First-principles data

In the lab, InTe (Fm-3m) shows a volume of 29.22 Å³/atom (diffraction). At the LDA level, InTe (#194) shows a volume per atom of 29.3 A^3/atom. According to PBEsol, Mo4TiN5 (#166) (cell parameters taken from Zr4TiN5) has a mean nearest-neighbor separation of 2.197 Å and an average distance from the Mo site to its 6 nearest neighbors of 2.256 Å.